DFT results

Sc6Ni2Sn (#71) was studied in r2SCAN meta-GGA, where its density equals 4.55 g/cm³, its energy above competing phases equals 13 meV/atom, its cohesive energy equals 4.53 eV/atom and its states at Fermi level equals 0.52 per eV per atom.

Ti3Ge7O20 (Cmmm) was studied in r2SCAN meta-GGA, where its density equals 5.55 g/cm³, its energy above competing phases equals 31 meV/atom and its cohesive energy equals 5.48 eV/atom.

Measurements on Cd(C5H3O2N2)(N3) (P21/c) find a volume of 11.88 Å³/atom (293 K, diffraction). Within r2SCAN+D4, Cd(C5H3O2N2)(N3) (P21/c) is found to have a volume of 11.7 Å³/atom.

Co3B2 (#127) was studied in r2SCAN meta-GGA, where its density equals 7.91 g/cm³, its energy above competing phases equals 112 meV/atom, its cohesive energy equals 5.40 eV/atom and its states at Fermi level equals 0.55 per eV per atom.

LiMgAg4 (#12) was studied in r2SCAN, intrinsic part, bands filled at 300 K, where its spin Hall conductivity in r2SCAN equals 183 ħ/e S/cm.

Within r2SCAN meta-GGA, Sc2AlN (#15) is found to have a formation energy of -1.24 eV/atom.

Lu2CoAl3 (#194) was studied in r2SCAN meta-GGA, where its formation energy equals -0.50 eV/atom.

Within r2SCAN meta-GGA, Sc2Fe3Al (#194) is found to have a formation energy of -0.26 eV/atom.

Within r2SCAN+rVV10, La10Sn4O3 (I4/mmm) is found to have a ratio of the second-greatest to the greatest of the three principal plasma energies of 1, a share of sunlight that a flat surface absorbs of 48 %, a transmittance of daylight through a film 200 nm thick of 0.00 %, a plasmonic quality −ε1/ε2 at 555 nm of 0.08, a reflectance at 555 nm of 47 % and a contrast of the reflectance between polarisations at 555 nm of 0 points.

monoclinic zirconium(IV) molybdate (#15) was studied in HSE06 hybrid DFT, where its theoretical least direct gap equals 4.46 eV.

Within r2SCAN meta-GGA, Ti3Ir2In3 (P-62m) is found to have a bulk modulus of 150 GPa.

Within r2SCAN meta-GGA, Hf2ZrCo2Si3 (Cmcm) is found to have a volume of 15.2 Å³/atom.

Within Boltzmann equation in r2SCAN, Cu2ZnSnTe3Se (#8) (remark: without scattering by electrons) is found to have a ratio of the best direction's lattice thermal conductivity to the worst's at 300 K by the Boltzmann equation in r2SCAN of 1.17, a lattice thermal conductivity in its worst direction at 300 K by the Boltzmann equation in r2SCAN of 6.76 W/(m K) and a mean lattice thermal conductivity in r2SCAN at 300 K of 7.48 W/(m K).

Experiment gives SnO (P4/nmm) a volume of 17.46 Å³/atom (diffraction). romarchite (tin(II) oxide) was studied in r2SCAN0, where its volume equals 17.7 Å³/atom.

Within r2SCAN+U, by a search for non-collinear orders, V4O5(PO4)2 (#1) is found to have a net moment with spins free to turn of 4.00 μB per formula unit.

Bi3Te2Se2 (C2/m) was studied in r2SCAN+rVV10, where its volume equals 32.8 Å³/atom.